SnPtS2SeTe (No. 8) / optB88-vdW / atomic volume 24.1 Å³ per atom
CuGa3As2Te2 (No. 115) / SCAN+rVV10 / atomic volume 24.6 Å³ per atom
Ag5AuO4 (C2/m) / SevenNet-l3i5 (machine-learned potential) (remark: doubtful: it relaxed to a cell whose proportions differ from the given one's by over 8%) / atomic volume 18.1 Å³ per atom
AgAuZnGeTe4 (I-4) / GAM / atomic volume 33.3 Å³ per atom
BaZnO2 (No. 63) / rigid-ion Morse (force field) / atomic volume 15.5 Å³ per atom [experiment: BaZnO2 (P3121): volume 17.00 Å³/atom (diffraction)]
TaVGa (No. 74) / MACE-MPA-0 (machine-learned potential) / atomic volume 15.3 Å³ per atom
HfIn3N4 (No. 221), +1.6% isotropic strain within the (110) plane / SCAN+rVV10 / atomic volume 12.8 Å³ per atom
Ag4Zn2Si2Se7S (No. 1) / r²SCAN / atomic volume 23.7 Å³ per atom